DFT (PBE) predicts that pyrite-type platinum diarsenide (no spin) has an atomic volume of 18.5 Å^3/atom. As measured, PtAs2 (Pa-3) has a volume of 17.70 Å³/atom (diffraction).
HSE06+D3 predicts that arsenolite (As4O6) (Fd-3m) has a net spin moment of 0.00 Bohr magnetons per atom.
r2SCAN meta-GGA gives KCr5Te4Se4 (C2/m, #12) a largest local moment of 3.04 μB, a volume magnetization μ0M of 0.50 T, an absolute value of the spin polarization at EF of 99 % and a min(E_non-FM) − EFM of 9 meV per magnetic atom.
r2SCAN meta-GGA gives NaBeP (Pnma) an atomic volume of 14.7 Å^3/atom.
r2SCAN+rVV10 gives Bi6Cr2O15 (Ccc2) a net spin moment of 0.00 Bohr magnetons per atom.
r2SCAN+U gives LiCuCoF6 (Pc, #7) (remark: the magnetic order is undecided) a largest local moment of 3.08 μB, a volume magnetization μ0M of 0.00 T and a min(E_non-FM) − EFM of 0.0 meV per magnetic atom.
PET-OMat predicts that CeTh2O6 (P-3m1, #164) (temperature: 2400) has a mean linear thermal expansion coefficient from 300 to 2400 K by molecular dynamics with a universal interatomic potential of 17.6 ×10⁻⁶ K⁻¹ and a largest minus smallest linear CTE along the crystallographic axes (300 to 2400 K, molecular dynamics with a foundation potential) of 0.7 ×10⁻⁶ K⁻¹.
rev-vdW-DF2 predicts that CsAs4O6F (P1) has a D_calc of 4.06 g/cc and a decomposition energy (negative if stable) of 38 meV per atom.
r2SCAN meta-GGA gives K2LiAl3F12 (R-3m, #166) a shear modulus μ of 24 GPa and a Young's modulus E of 62 GPa.
DFT (PBE) predicts that GdMgAg (P-62m) has a shear modulus μ of 17 GPa and a Young's modulus E of 46 GPa.
DFT (PBE) predicts that ScRh3B (Pm-3m) has an atomic volume of 14.0 Å^3/atom. Experimentally, it has a volume of 13.56 Å³/atom (diffraction).
HSE06 hybrid DFT gives Yb2Mg(BO3)2 (R-3m) a calculated smallest direct gap of 2.50 eV.
r2SCAN+rVV10 predicts that FeCoIr2 (P4/mmm, #123) has a D_calc of 16.05 g/cc, a decomposition energy (negative if stable) of 63 meV per atom, a cohesive energy (E_coh) of 6.32 eV/atom and a DOS at the Fermi level of 0.64 per eV per atom.
r2SCAN+U gives FeO(OH) (iron(III) oxyhydroxide) (I41md, #109) an atomic volume of 10.0 Å^3/atom. In the lab, FeO(OH) (Cmc21) shows a volume of 9.32 Å³/atom (diffraction).
r2SCAN meta-GGA gives NaAlSi2O6 (P2, #3) a formation energy of -2.96 eV/atom. Measurements on NaAlSi2O6 (jadeite, C2/c) find a formation enthalpy of -719.87 kcal/mol (298 K).
r2SCAN+rVV10 gives KOH·4H2O (P21/c, #14) a D_calc of 1.62 g/cc, a decomposition energy (negative if stable) of -4 meV per atom and a cohesive energy (E_coh) of 3.60 eV/atom.
r2SCAN+rVV10 predicts that SrBiCuTe3 (Cmcm, #63) has a net spin moment of 0.00 Bohr magnetons per atom.
r2SCAN meta-GGA gives Sr4MnO6 (I4/mmm, #139) a largest local moment of 2.39 μB, a volume magnetization μ0M of 0.00 T and a min(E_non-FM) − EFM of -88 meV per magnetic atom.
r2SCAN+U fit to orders predicts that cubic perovskite potassium trifluoromanganate has a width of the magnon spectrum from mapping the energies of magnetic orders onto a spin model of 13 meV, a θCW (fit to energies of magnetic configurations) of -134 K, a spin-wave velocity vsw from exchange constants fitted to different magnetic orders of 4.7 km s⁻¹ and a mean-field T_N from exchange constants fitted to magnetic orderings of 123 K. Experiment gives it a Curie-Weiss temperature of -158 K.
r2SCAN meta-GGA gives KMn4AsS3 (I4mm) a formation energy of -0.94 eV/atom.
DFT (PBE) predicts that CsMgP (P4/nmm, #129) has a formation energy of -0.64 eV/atom.
G₀W₀@r2SCAN predicts that Sr2LuSbO6 (R-3) has a calculated Eg,dir − Eg (G0W0, no excitonic effects) of 0.24 eV.
r2SCAN meta-GGA gives LaCu4Zn (P-6m2, #187) a decomposition energy (negative if stable) of 23 meV per atom and a DOS at the Fermi level of 0.64 per eV per atom.
r2SCAN meta-GGA gives Na2BaSn (Fm-3m, #225) a shear modulus μ of 15 GPa and a Young's modulus E of 37 GPa.